DFT results

According to DFT (PBEsol), Ti2FeIr2PdZnGa (space group I212121) has a mean atomic volume of 13.6 Å3/atom.

At the HSEsol level, HfV2Ga4 (space group I4/mmm, No. 139) shows a calculated energy gap of 0.00 eV. In the lab, it shows a band gap of 0 eV (a metal, no gap).

According to optB88-vdW, the (100) K2CdCl4 surface (space group C2/m, No. 12) (11.5 Å film) (remark: doubtful: it includes the strain energy of another functional's geometry) has a surface energy per unit area of 0.30 J/m2.

At the DFT (PBEsol) level, a neutral La monovacancy in Ba2LaNbO6 (space group I4/m, No. 87) (40-atom cell) shows an average outward movement of the atoms coordinating the defect site of 0.006 Å and a displacement d_max of the most displaced host atom of 0.637 Å.